Q: What does DFT-PBEsol give for CsBaP (cesium barium phosphide) (No. 216) (remark: doubtful)?
A: The average high-frequency dielectric constant is 7.807 and the n∞ (orientational average) is 2.794.

Q: What does DFT-PBEsol give for ordered Mg0.5Cd0.5Se0.5Te0.5 (No. 160) (+1% biaxial strain parallel to (10-10)) (remark: doubtful)?
A: The average high-frequency dielectric constant is 6.713 and the n∞ (orientational average) is 2.591.

Q: What does DFT (LDA) give for willemite-II Si3N4?
A: The average high-frequency dielectric constant is 4.702, the n∞ (orientational average) is 2.168 and the birefringence n∥ − n⊥ relative to the optic axis is 0.000.
Experimentally, Si3N4 (P63/m) has an electronic permittivity of 4. Experimentally, Si3N4 (phase not stated) has a refractive index of 2.03 (at 589 nm).

Q: What does AK13 give for RbCaSbI6 (No. 149)?
A: The average high-frequency dielectric constant is 3.326, the n∞ (orientational average) is 1.824 and the birefringence n∥ − n⊥ relative to the optic axis is -0.164.

Q: What does DFT-PBEsol give for Na5AuAs2 (R-3m) (remark: doubtful)?
A: The average high-frequency dielectric constant is 9.463 and the n∞ (orientational average) is 3.076.

Q: What does DFT-PBEsol give for alpha-Li6UO6?
A: The average high-frequency dielectric constant is 3.211, the n∞ (orientational average) is 1.792, the birefringence n∥ − n⊥ relative to the optic axis is -0.067 and the lowest q = 0 optical phonon frequency ν_opt (minus sign if imaginary) is 29.44 1/cm.

Q: What does DFT-PBEsol give for Pb3Be2S5 (lead beryllium sulfide) (No. 139) (remark: doubtful)?
A: The average high-frequency dielectric constant is 14.41 and the n∞ (orientational average) is 3.797.

Q: What does DFT-PBEsol give for Cd2InSbO6 (No. 146) (remark: doubtful)?
A: The average high-frequency dielectric constant is 5.251 and the n∞ (orientational average) is 2.292.

Task: estimate the DFT-PBEsol result for InAl5SbAs5 (Pmm2) (remark: doubtful).
Answer: average high-frequency dielectric constant 11.09 and n∞ (orientational average) 3.329

Task: estimate the DFT-PBEsol result for intermetallic CsKHgPb (No. 40) (remark: doubtful).
Answer: average high-frequency dielectric constant 16.54 and n∞ (orientational average) 4.067

Q: What does DFT-PBEsol give for ZrSe2 (zirconium selenide) (No. 29) (remark: doubtful)?
A: The average high-frequency dielectric constant is 17.45 and the n∞ (orientational average) is 4.178.

Q: What does DFT-r2SCAN give for Se7O6F30 (R-3)?
A: The average high-frequency dielectric constant is 2.387, the n∞ (orientational average) is 1.545 and the birefringence n∥ − n⊥ relative to the optic axis is 0.015.

Q: What does DFT-PBEsol give for GaAlBP3 (No. 8) (remark: doubtful)?
A: The average high-frequency dielectric constant is 10.19 and the n∞ (orientational average) is 3.193.

Task: estimate the N12 result for TlNbF8 (Amm2).
Answer: average high-frequency dielectric constant 2.866 and n∞ (orientational average) 1.693

Task: estimate the DFT-PBEsol result for Sr2Te3 (strontium telluride) (No. 2) (remark: doubtful).
Answer: average high-frequency dielectric constant 12.93 and n∞ (orientational average) 3.596

Q: What does DFT-PBEsol give for CdSbSe2Cl (No. 12) (remark: doubtful)?
A: The average high-frequency dielectric constant is 10.10 and the n∞ (orientational average) is 3.178.

Task: estimate the DFT-PBEsol result for MgPbSSe (No. 160) (remark: doubtful).
Answer: average high-frequency dielectric constant 10.11 and n∞ (orientational average) 3.180

Task: estimate the DFT-PBEsol result for AsGaCl6 (R-3).
Answer: average high-frequency dielectric constant 5.654, n∞ (orientational average) 2.378 and birefringence n∥ − n⊥ relative to the optic axis 0.101

Q: What does EV93 give for PtZr2S3Se3 (No. 146)?
A: The average high-frequency dielectric constant is 11.43, the lowest photon energy hν with α ≥ 10 μm⁻¹ is 1.379 eV, the optical reflectivity at a wavelength of 589 nm is 39.87 %, the refractive index at 589 nm is 3.727, the imaginary refractive index (589 nm) is 1.565 and the refractive index at 193 nm is 1.786.

Q: What does DFT (LDA) give for K4Ta3NbO12 (Im-3m)?
A: The average high-frequency dielectric constant is 5.838, the n∞ (orientational average) is 2.416 and the birefringence n∥ − n⊥ relative to the optic axis is 0.000.
Measurements on KTa0.75Nb0.25O3 (alloy, Pm-3m) find a refractive index of 2.2587 (at 633 nm).

Q: What does DFT-PBEsol give for ordered BeGeP1.5Sb0.5 (No. 5) (remark: doubtful)?
A: The average high-frequency dielectric constant is 12.98 and the n∞ (orientational average) is 3.603.

Task: estimate the AK13 result for ordered CaHf0.5Ti0.5O3 (No. 124).
Answer: average high-frequency dielectric constant 4.700, n∞ (orientational average) 2.168 and birefringence n∥ − n⊥ relative to the optic axis 0.054

Task: estimate the SOGGA result for Li2InGaSe4 (I-42m) (remark: doubtful).
Answer: average high-frequency dielectric constant 7.825 and n∞ (orientational average) 2.797

Q: What does DFT-r2SCAN give for C6H7IO3 (No. 1)?
A: The average high-frequency dielectric constant is 2.610 and the n∞ (orientational average) is 1.615.

Q: What does DFT-PBEsol give for TiGeO4 (No. 65) (remark: doubtful)?
A: The average high-frequency dielectric constant is 5.978 and the n∞ (orientational average) is 2.445.

Q: What does DFT-r2SCAN give for ordered CaGe2Se1.5S1.5 (No. 10) (remark: doubtful)?
A: The average high-frequency dielectric constant is 12.72 and the n∞ (orientational average) is 3.567.

Task: estimate the DFT-PBEsol result for ordered Mg0.25Zn0.75Se (No. 156) (at the lattice parameters of MgZn3S4).
Answer: average high-frequency dielectric constant 6.508 and n∞ (orientational average) 2.551

Task: estimate the DFT-PBEsol result for SrLiSb (strontium lithium antimonide) (No. 194) (remark: doubtful).
Answer: average high-frequency dielectric constant 10.47 and n∞ (orientational average) 3.236

Q: What does DFT-PBEsol give for KSbF6 (No. 225) (uniaxial [001] strain of +1.5%)?
A: The average high-frequency dielectric constant is 1.655, the n∞ (orientational average) is 1.286 and the birefringence n∥ − n⊥ relative to the optic axis is -0.002.

Task: estimate the GAM result for intermetallic LiNbRuPb (No. 216) (remark: doubtful).
Answer: average high-frequency dielectric constant 30.83 and n∞ (orientational average) 5.552

Task: estimate the DFT-PBEsol result for Ba2ScTaO6 (barium scandium tantalum oxide) (No. 123) (uniaxial [001] strain of -1.5%) (remark: doubtful).
Answer: average high-frequency dielectric constant 5.187 and n∞ (orientational average) 2.277

Q: What does DFT-PBEsol give for monoclinic KO3Cl (No. 11)?
A: The average high-frequency dielectric constant is 2.313 and the n∞ (orientational average) is 1.521.
Measurements on it find a refractive index of 1.409 (monoclinic, at 589 nm, lower of two listed indices).